Simulation summary

trigonal TaV2W3C3 (space group #156), cell parameters taken from TaNb2W3C3 by MGGAC → density of states within about 0.2 eV of the Fermi energy 0.432 states/eV per atom
zincblende Si0.5Ge0.5 (space group #216), under biaxial strain of +1.2% in the (110) plane by PBEsol (remark: without LO-TO splitting) → highest Γ-point phonon frequency 401 1/cm; vs experiment: Si0.5Ge0.5 (diamond-type random alloy, Fd-3m): highest zone-centre phonon = 490 cm⁻¹ (film, 300 K, Raman scattering)
tetragonal LaIr2Al2B (space group #123) by HSE06 (remark: doubtful: it includes the strain energy of another functional's geometry) → enthalpy of formation -0.83 eV/atom
tetragonal Ga4Al2P3As3 (space group #115) by GFN1-xTB (tight binding) → bulk modulus K 56 GPa
monoclinic Ti3Se2S4 (space group #12) by r2SCAN → density of states within about 0.4 eV of the Fermi energy 0.208 states/eV per atom
rhombohedral Zr2Ti3Ir (space group #166) by PBEsol → C33 257.4 GPa, C44 53.66 GPa, direction-averaged Drude plasma frequency 3.065 eV, unscreened plasma energy in the basal plane 2.875 eV, unscreened plasma frequency along c 3.413 eV, orientation-averaged ρλ product 15.13 10⁻¹⁶ Ω m²
cubic TaCoGe (space group #216) by PBEsol → ε_s 29.0
monoclinic ScBi3Se4Cl4 (space group #8) by rVV10 → enthalpy of formation -1.05 eV/atom
trigonal ZrSn2S4Se2 (space group #156), [11-20] axis strained uniaxially by +1.5% by rVV10 → minimum optical phonon frequency ω_min at the Γ point (imaginary modes negative) 21.22 1/cm
rhombohedral Ba2RhPd (space group #160), [1-100] axis strained uniaxially by +0.75% by PBEsol (remark: without LO-TO splitting) → highest Γ-point phonon frequency 218 1/cm
monoclinic Zn3PCl2I (space group #6) by TASK → computed band gap 3.39 eV
rhombohedral BaSrZnGe (space group #160) by PBEsol+SOC → density of states within about 0.2 eV of the Fermi energy 0.508 states/eV per atom, avg. Fermi velocity v_F 2.604 10⁵ m/s
rhombohedral In2GaB6 (space group #166) by WC → enthalpy of formation 0.48 eV/atom
trigonal RbK2I3 (space group #164) by PET-OMat-S (machine-learned potential) (remark: without LO-TO splitting) → highest Γ-point phonon frequency 118 1/cm
Bi4SSe5 (space group C2/m) by PBEsol → enthalpy of formation -0.30 eV/atom
trigonal ordered In0.25Ga0.625Al0.125N (space group #156) by HISS+SOC → computed band gap 2.05 eV